DFT results

In2TeSe in P63mc | GW (G0W0 from HSE06) | theoretical band gap: 1.3 eV
tantalum zinc nitride (Ta3ZnN) in Cmcm, at 4 GPa | r2SCAN | theoretical band gap: 0.0 eV
Sr2YScCu4Zn4 in C2/m, on the lattice of Sr2YScAu4Zn4 | HISS | theoretical band gap: 0.0 eV
silver aluminum sulfide (AgAlS2) in P3m1, -0.5% uniaxial strain along [11-20] | HSE06 | theoretical band gap: 2.8 eV; vs experiment: unstrained AgAlS2 (chalcopyrite, I-42d): band gap = 3.13 eV
Ga4SbBi3 in R3m | optPBE-vdW | theoretical band gap: 0.0 eV
Ag-Sc-In-Al compound AgScInAl in Pmmm | SCAN+rVV10 | theoretical band gap: 0.0 eV
Ir-Au-Cu compound Ir2AuCu21 in P2/m | r2SCAN | theoretical band gap: 0.0 eV
Ti-Sn compound Ti3Sn in Pm-3m, -1.6% biaxial strain in the (001) plane | r2SCAN+SOC | theoretical band gap: 0.0 eV
TiSe in P-6m2, on the lattice of ZrSe | HSE06 | theoretical band gap: 0.0 eV
HfTeHI in R3m, +6.75% shear strain between [1-100] and [0001] | HSE06+D3 | theoretical band gap: 2.0 eV
CdAsP in C2, at 2 GPa | HSE06 | theoretical band gap: 0.0 eV
sodium oxide (Na2O) in Fd-3m, -1% biaxial strain in the (111) plane | HSE06 | theoretical band gap: 2.3 eV
shandite-type Co3Sn2S2, -1.5% biaxial strain in the (10-10) plane | r2SCAN | theoretical band gap: 0.0 eV; vs experiment: unstrained Co3Sn2S2 (R-3m): band gap = 0 eV (a metal, no gap)
BaIrPtO6 in P312, +1% biaxial strain in the (0001) plane, other dimensions held | r2SCAN+rVV10 | theoretical band gap: 0.2 eV
CdHg3S4 in R3m, +2.4% uniaxial strain along [1-100] | PBEsol | theoretical band gap: 0.0 eV
Sc-Ti-Mn compound ScTiMn4 in F-43m, spins up-up-down-down | MS-PBEl | theoretical band gap: 0.0 eV
LuTaN2O in P4mm, at 10 GPa | HSE06 | theoretical band gap: 1.9 eV
PtIrGeSi in Pm, +1.5% biaxial strain in the (010) plane | r2SCAN | theoretical band gap: 0.0 eV
ordered SnS0.25Se0.5Te0.25 in P4/mmm, on the lattice of Pb4SSe2Te | SG4 | theoretical band gap: 0.0 eV
Mg2InSbO6 in R3, -2% uniaxial strain along [0001] | HSE06 | theoretical band gap: 4.2 eV
CO2 in P42/mnm, at 1 GPa | HSE06+D3 | theoretical band gap: 8.4 eV
manganese titanium oxide (MnTi3O8) in R-3m | HSE06 | theoretical band gap: 3.1 eV
calcium titanium chloride (CaTiCl5) in C2/c | HSE06 | theoretical band gap: 2.8 eV
C8H9BrN2O3 in P-1 | HSE03+SOC | theoretical band gap: 4.1 eV